{"compound": "AuSbS2", "space_group": "R3m", "method": "r²SCAN", "volume [Å³ per atom]": 24.9}
{"compound": "Ir2Pd", "space_group": "I4/mmm", "system": "-4.5% uniaxial strain along [001]", "method": "LDA", "calculated band gap [eV]": 0.00}
{"compound": "MgZnGa4O8", "space_group": "F-43m, no. 216", "method": "GGA-PBE", "remark": "doubtful: it includes the strain energy of another functional's geometry", "formation energy [eV per atom]": -1.93}
{"compound": "TiTaCo8Cu2", "space_group": "R3m, no. 160", "method": "GGA-PBEsol", "lattice constant a [Å]": 4.599, "lattice constant c [Å]": 22.55, "density [g/cm³]": 9.981, "mean distance to the nearest neighbour [Å]": 2.422, "shortest distance from Cu to its first shell of neighbours [Å]": 2.681, "longest distance from Cu to its first shell of neighbours [Å]": 2.824}
{"compound": "CoNi6Cu", "space_group": "P4/mmm", "system": "-0.8% uniaxial strain along [001]", "method": "GGA-PBEsol", "remark": "doubtful", "mean transverse strain [%]": 0.284}
{"compound": "S (sulfur)", "space_group": "P3_221, no. 154", "method": "GW (G0W0@PBE)", "calculated smallest direct gap [eV]": 3.350}
{"compound": "In4P2AsSb", "space_group": "P-4m2, no. 115", "system": "under an applied pressure of 6 GPa", "method": "HSE", "calculated band gap [eV]": 0.87}
{"compound": "TiO2-II", "space_group": "Pbcn", "system": "-0.8% uniaxial strain along [001]", "method": "MACE-MPA-0 (machine-learned potential)", "energy relative to the unstrained cell [meV/atom]": 0.508, "uniaxial stress, positive in tension [GPa]": -1.926}
{"compound": "SnSi2GeO8", "space_group": "P-4m2, no. 115", "method": "LDA", "volume [Å³ per atom]": 19.8}
{"compound": "Au2ZnSnTe4", "space_group": "I-42m, no. 121", "method": "GGA-PBEsol", "volume [Å³ per atom]": 30.9}
{"compound": "In5AlN4P2", "space_group": "Cm, no. 8", "system": "+1.2% uniaxial strain parallel to [100]", "method": "MACE-MPA-0+D3(BJ) (machine-learned potential)", "volume [Å³ per atom]": 17.3}
{"compound": "Sc2Te3 (scandium(III) telluride)", "space_group": "C2/c, no. 15", "system": "biaxially strained by +2% in the (001) plane", "method": "GGA-PBEsol", "volume [Å³ per atom]": 25.7, "experimental value": "unstrained Sc2Te3 (Fddd): volume 29.41 Å³/atom (298 K, diffraction)"}
{"compound": "NaAlSi", "space_group": "P4/nmm, no. 129", "method": "PBE+D3(BJ)", "formation energy [eV per atom]": -0.09}
{"compound": "Mg2SnSiN4", "space_group": "I-4, no. 82", "system": "-0.8% uniaxial strain parallel to [001]", "method": "HSE06@PBE", "calculated band gap [eV]": 3.22}
{"compound": "Ga6AlN7", "space_group": "C2/m, no. 12", "system": "biaxially strained by -0.5% in the (100) plane", "method": "r²SCAN", "calculated smallest direct gap [eV]": 1.765}
{"compound": "AuSbTe2", "space_group": "R3m", "system": "-1.5% biaxial strain in the (0001) plane", "method": "GGA-PBE", "lattice constant a [Å]": 4.169, "lattice constant c [Å]": 21.97, "density [g/cm³]": 8.648, "mean distance to the nearest neighbour [Å]": 2.900, "shortest distance from Te to its first shell of neighbours [Å]": 2.809, "longest distance from Te to its first shell of neighbours [Å]": 3.352}